HISS predicts that Cu$_4$LaCa (Imm2) has an atomic volume of 20 A^3/atom.
HSE06 gives NbRuPd (P63/mmc) an atomic volume of 15 A^3/atom.
MACE-MPA-0 (machine-learned potential) predicts that Cs4Cu4TeSe3 (Cm) has an atomic volume of 39 A^3/atom.
r2SCAN gives ZnCN$_2$ (R$\bar{3}$m) an atomic volume of 11 A^3/atom. When ZnCN2 (I-42d) is measured, the volume is 13.16 Å³/atom (293 K, diffraction).